Calculated properties

crystal, symmetry, system, functional, average volume per atom [Å³ per atom], lab value
In5GaAs2P4, No. 5, -, HISS, 25, -
Bi2SO6, No. 68, -, rMS-RPBEl, 14, -
NbCr2C2N, Amm2, -, optPBE-vdW, 9, -
AgHg2InTe4, I-42m, -, PBEsol, 34, -
GaAlS2Se, No. 8, "(100) biaxial strain, ε = +0.5%", HSE06, 24, -
LuMgPO, R-3m, -, MACE-MPA-0 (machine-learned potential), 17, -
CaS, P63/mmc, -0.5% uniaxial strain along [11-20], PBEsol, 23, unstrained CaS (Fm-3m): volume 23.03 Å³/atom (diffraction)
TiRh4Zn2Ga, No. 123, -, r²SCAN, 14, -
PbCdSn2Se4, No. 12, "(010) biaxial strain, ε = +3%", r²SCAN, 28, -
Sr2Cu, No. 58, -, HSE06, 42, -
AgMnInS3, No. 1, "(001) biaxial strain, ε = -1%", PBEsol, 22, -
Si5C, P3m1, +0.8% biaxial strain in the (0001) plane, PBEsol, 17, -
Au3Zn2Al, Cmmm, at 10 GPa, PBEsol, 15, -
Pd7Cd, No. 225, -2.4% uniaxial strain parallel to [110], r2SCAN+D3(BJ), 15, -
CdPbAs2, No. 115, -, LDA, 28, -
BaIn2Ga2, I4/mmm, at 6 GPa, PBEsol, 23, -